PBEsol gives Pb$_{2}$ZnSn$_{2}$S$_{5}$ [R$\bar{3}$m, rhombohedral] a density of states within about 0.2 eV of the Fermi energy of 0.051 states/eV per atom.
HSE06 predicts that CuAu-I-type MnPd (+2% uniaxial strain along [001]) has a total magnetic moment per atom of 0.00 μB per atom.
r2SCAN predicts that CdSnGeZnO$_{4}$ [Pm, monoclinic] (+3% shear strain between [010] and [001]) has an E$_{strain}$ of 0.836 meV/atom and a shear stress of 0.613 GPa.
r2SCAN predicts that Ga$_{2}$AlNP$_{2}$ [Imm2, orthorhombic] (-1% biaxial strain in the (001) plane) has a volume per atom of 16.5 A^3/atom.
PET-OMat-S (machine-learned potential) predicts that BaRhCoAs$_{2}$ [F222, orthorhombic] has a volume per atom of 21.0 A^3/atom.
r2SCAN predicts that CaMg$_{5}$P$_{4}$ [P$\bar{3}$m1, trigonal] has a static k value of 17.0.
DSH+SOC predicts that Cs$_{2}$RbTlCl$_{4}$ [I4/mmm, tetragonal] has a theoretical bandgap of 6.06 eV.
PBEsol predicts that rock salt sodium bromide (+1.12% shear strain between [110] and [001]) (remark: without LO-TO splitting) has a highest optical phonon frequency at Γ of 138 cm^-1. As measured, NaBr (Fm-3m) has a highest zone-centre phonon of 135 cm⁻¹ (film, far-infrared transmission).